Calculated properties

Q: What does PBEsol give for Ac₂MgCd₃Al₄ (space group P4̄m2)?
A: The shear modulus is 42 GPa and the elastic modulus (E) is 104 GPa.

Q: What does r2SCAN give for K₈LiTe (space group P3m1)?
A: The shear modulus is 2 GPa and the elastic modulus (E) is 6 GPa.

Q: What does r²SCAN+rVV10 give for LiBTe₂ (space group I4̄2d)?
A: The shear modulus is 21 GPa and the elastic modulus (E) is 55 GPa.

Task: estimate the r2SCAN result for Ni₄BeSi (space group P4mm).
Answer: shear modulus 97 GPa and elastic modulus (E) 253 GPa

Task: estimate the r2SCAN result for NbTcGa₂Al₈ (space group P312).
Answer: shear modulus 91 GPa and elastic modulus (E) 219 GPa

Q: What does r²SCAN+rVV10 give for RbTlMn₃Te₄ (space group Pbam)?
A: The shear modulus is 11 GPa and the elastic modulus (E) is 28 GPa.

Q: What does r2SCAN give for Li3Ti4NbO12 (space group R3)?
A: The shear modulus is 81 GPa and the elastic modulus (E) is 207 GPa.

Task: estimate the r2SCAN result for trigonal magnesium bismuthide.
Answer: shear modulus 17 GPa and elastic modulus (E) 45 GPa
As measured, Mg3Bi2 (P-3m1) has a shear modulus of 13.4 GPa (resonant ultrasound spectroscopy) and a Young's modulus of 36 GPa (by resonant ultrasound spectroscopy).

Q: What does r2SCAN give for TlCuCd₂Sb₂S₆ (space group I4̄2m)?
A: The shear modulus is 14 GPa and the elastic modulus (E) is 36 GPa.

Q: What does r²SCAN+rVV10 give for KAl2GeAs (space group P21/c)?
A: The shear modulus is 32 GPa and the elastic modulus (E) is 78 GPa.

Task: estimate the r2SCAN result for Co5Pt2 (space group C2/m).
Answer: shear modulus 82 GPa and elastic modulus (E) 219 GPa

Task: estimate the r2SCAN result for Ta₄CrSi₃ (space group I4/mcm).
Answer: shear modulus 139 GPa and elastic modulus (E) 344 GPa

Q: What does r2SCAN give for Y6N5 (space group C2/m)?
A: The shear modulus is 102 GPa and the elastic modulus (E) is 247 GPa.

Q: What does r²SCAN+rVV10 give for Y₂Be₃B₆O₁₅ (space group Cc)?
A: The shear modulus is 105 GPa and the elastic modulus (E) is 259 GPa.

Task: estimate the r2SCAN result for HgGaAlSiAs₄ (space group I4̄).
Answer: shear modulus 40 GPa and elastic modulus (E) 101 GPa

Task: estimate the r²SCAN+rVV10 result for CdZnInSbTe₂ (space group Cm).
Answer: shear modulus 19 GPa and elastic modulus (E) 50 GPa

Q: What does r²SCAN+U give for Pb2Mn2Si2O9 (space group Pca21)?
A: The shear modulus is 46 GPa and the elastic modulus (E) is 116 GPa.

Q: What does r²SCAN+rVV10 give for Tl₃AlSi₂Te₆ (space group P3̄1c)?
A: The shear modulus is 12 GPa and the elastic modulus (E) is 33 GPa.

Q: What does r2SCAN give for C14 NdOs₂?
A: The shear modulus is 39 GPa and the elastic modulus (E) is 111 GPa.

Task: estimate the r²SCAN+rVV10 result for Mg2BeTeSe2 (space group Imm2).
Answer: shear modulus 22 GPa and elastic modulus (E) 58 GPa

Task: estimate the r2SCAN result for Ru₂TiGe (space group Fm3̄m).
Answer: shear modulus 133 GPa and elastic modulus (E) 339 GPa

Q: What does r²SCAN+rVV10 give for Mg₃H₂O₂ (space group R3̄m)?
A: The shear modulus is 51 GPa and the elastic modulus (E) is 118 GPa.

Task: estimate the r²SCAN+D4 result for Mg2Hf2Te4IBr3 (space group P3m1).
Answer: shear modulus 13 GPa and elastic modulus (E) 32 GPa

Task: estimate the r2SCAN result for PaCoGe (space group F4̄3m).
Answer: shear modulus 58 GPa and elastic modulus (E) 155 GPa